Calculated properties

| crystal | symmetry | case | functional | remark | result | lab value |
|---|---|---|---|---|---|---|
| orthorhombic Cd$_{4}$Zn$_{2}$SeTe$_{5}$ | Pmm2 | +1.6% equibiaxial strain in (010) | r2SCAN+D3(BJ) | - | computed E$_{g}$ 1.0 eV | - |
| tetragonal InAlN$_{2}$ | P-4m2 | same cell size and shape as ScInN$_{2}$ | DFT-PBE | - | frequency of the lowest Γ-point optical mode (negative values denote imaginary frequencies) 188.3 cm⁻¹ | - |
| monoclinic Al$_{4}$NPAs$_{2}$ | Cm | +1.5% equibiaxial strain in (001) | HSE06@PBE | doubtful: the gap is so narrow that the bands may be crossed or inverted | computed E$_{g}$ 0.1 eV | - |
| Ga$_{3}$Tl$_{3}$S$_{2}$Se$_{4}$ | - | two-dimensional structure | HSE06@PBE | - | IP 6.3 eV | - |
| tetragonal Ni$_{3}$V$_{13}$ | P4/mmm | - | MACE-MPA-0 (machine-learned potential) | without LO-TO splitting | ω$_{max}$(Γ) 269 cm⁻¹ | - |
| Ge4InBi3Te10 | Pm | - | DFT-r2SCAN | doubtful | enthalpy of formation -0.1 eV atom⁻¹ | - |
| ZrPI | - | two-dimensional structure, biaxial in-plane strain ε = +2% | DFT-PBEsol | - | ⟨d$_{NN}$⟩ 2.701 angstrom; z$_{max}$ − z$_{min}$ of the atomic positions 3.174 angstrom; d$_{min}$(P–first shell) 2.531 angstrom; maximum first-shell bond length around phosphorus 2.531 angstrom | - |
| GeO2 | Ima2 | - | HSE06@PBE | - | computed E$_{g}$ 5.5 eV | GeO2 (rutile, P42/mnm): band gap 4.68 eV |
| orthorhombic Ge$_{3}$SiO$_{8}$ | Cmmm | - | PBE0@PBE | - | computed lowest direct band-gap energy E$_{dir}$ 4.481 eV | - |
| monoclinic Pt$_{2}$VSe$_{4}$Te$_{2}$ | C2/m | +1.6% strain along the [010] axis, no transverse cell relaxation | PBE+D3(BJ) | - | magnetization M 0.2 μB per atom | - |
| B2 ScAg | Pm-3m | - | DFT-r2SCAN | - | volume per atom 20 A^3/atom | volume 19.86 Å³/atom (diffraction) |
| orthorhombic SnO | Cmc2$_{1}$ | at p = 0.5 GPa | PBE+D3(BJ) | - | lattice parameter along the a axis 4.589 angstrom; cell length b 5.093 angstrom; c-axis length 11.77 angstrom; mass per unit volume 6.503 g/cc; ⟨d$_{NN}$⟩ 2.167 angstrom; d$_{min}$(Sn–first shell) 2.167 angstrom | SnO (Cmc21): a = 5, b = 5.72, c = 11.12 Å (diffraction, on the paper's own axes); SnO (tP4, P4/nmm) at ambient pressure: density 6.45 g/cm³ |